First-principles data

At the rVV10 level, L12 Cu3Pd (space group Pm-3m, No. 221) shows a formation energy of -0.09 eV per atom.
At the BLYP level, Mn5Si3-type Zr5Si3 shows a lattice constant a of 8.093 Å and a lattice constant c of 5.667 Å. Measurements on it find a = 7.885 Å (hexagonal).
At the B3LYP level, AgTaO3 (space group R3c) shows a lattice constant a of 5.586 Å and a lattice constant c of 13.915 Å. In the lab, it shows a = 5.528, c = 13.716 Å (diffraction).
According to B3LYP, CaF2 (space group Fm-3m) (remark: without LO-TO splitting) has a highest zone-center phonon of 316 cm⁻¹. Experiment gives CaF2 (Fm-3m) a highest zone-centre phonon of 323 cm⁻¹ (fluorite, single crystal, 300 K, Raman spectroscopy).